DFT results

With DFT-HSE06, we obtain for neutral V_{Ca} in CaCsN₃O₆ in R3 (44-atom supercell) a calculated largest energy gap near the Fermi level of 2.565 eV, a calculated energy gap between occupied and unoccupied states of 0.737 eV, a total spin magnetic moment of the cell of 2 μ_B and a highest spin magnetic moment among all atomic sites of 0.166 μ_B.

Calculations on neutral Seᵢ in Sn₃Ge₃Se₂Te₄ in P1 (24-atom supercell) with r2SCAN0 (remark: doubtful: the k-mesh, or the interpolation on it, may be too coarse) yield a calculated largest energy gap near the Fermi level of 0.784 eV and a calculated energy gap between occupied and unoccupied states of 0.784 eV.

Calculations on HgMgSe₂ in P1 with DSH yield a calculated largest energy gap near the Fermi level of 2.103 eV and a calculated energy gap between occupied and unoccupied states of 2.103 eV.

With DD-RSH-CAM, we obtain for C_{O} (site 2 of 8) in TaBiO₄ in P1̄ (dopant: C, 3.12%) a calculated largest energy gap near the Fermi level of 2.752 eV, a calculated energy gap between occupied and unoccupied states of 2.752 eV, a total spin magnetic moment of the cell of 2 μ_B and a highest spin magnetic moment among all atomic sites of 1.167 μ_B. When undoped TaBiO4 (P-1) is measured, the band gap is 2.77 eV (powder, UV-visible diffuse reflectance).

With vdW-DF-C09, we obtain for TiZrO₄ in I4₁md a calculated largest energy gap near the Fermi level of 2.303 eV and a calculated energy gap between occupied and unoccupied states of 2.303 eV. Experiment gives TiZrO4 (alloy, Pbcn) a band gap of 3.65 eV (diffuse reflectance at room temperature).

With DFT-HSE06, we obtain for GaIn₃As₄ in Amm2 a calculated largest energy gap near the Fermi level of 0.485 eV and a calculated energy gap between occupied and unoccupied states of 0.485 eV. In experiments on GaIn3As4 (alloy, F-43m), the band gap is 0.57 eV (13 K, photoluminescence).

Calculations on Sn_{Bi} (14-fold site) in Bi₄Sr₈OF₂ in I4/mmm (substitution level 1/8) with DFT-HSE06 (remark: doubtful: a missing or small moment may come from starting with too little spin, or none) yield a calculated largest energy gap near the Fermi level of 1.077 eV, a total spin magnetic moment of the cell of 0.000 μ_B and a highest spin magnetic moment among all atomic sites of 0.000 μ_B.

With DFT-HSE06, we obtain for Zn_{Ag} in In₂AgNaTe₄ in I4̄ (substitution level 1/4) a calculated largest energy gap near the Fermi level of 1.147 eV and a calculated energy gap between occupied and unoccupied states of 0.000 eV.

With r2SCAN+D3(BJ)-ATM, we obtain for Cd₂SeTe in Pmc2₁ a calculated largest energy gap near the Fermi level of 1.023 eV and a calculated energy gap between occupied and unoccupied states of 1.023 eV.

With M08-SO, we obtain for Sb substituting for Te (site 1 of 2) in Cd6SSe3Te2 in Pm (1 in 8) (remark: doubtful: the run may have ended in a false, metastable or unconverged electronic or spin state) a calculated largest energy gap near the Fermi level of 1.338 eV, a calculated energy gap between occupied and unoccupied states of 1.338 eV, a total spin magnetic moment of the cell of 3 μ_B and a highest spin magnetic moment among all atomic sites of 0.604 μ_B.

With DSH, we obtain for Br_{F} (site 3 of 4) in WBa₂O₃F₄ in Cc (substitution level 1/16) a calculated largest energy gap near the Fermi level of 5.820 eV and a calculated energy gap between occupied and unoccupied states of 5.820 eV.

Calculations on In5GaP5As in Cm with DFT-HSE06 yield a calculated largest energy gap near the Fermi level of 1.256 eV and a calculated energy gap between occupied and unoccupied states of 1.256 eV.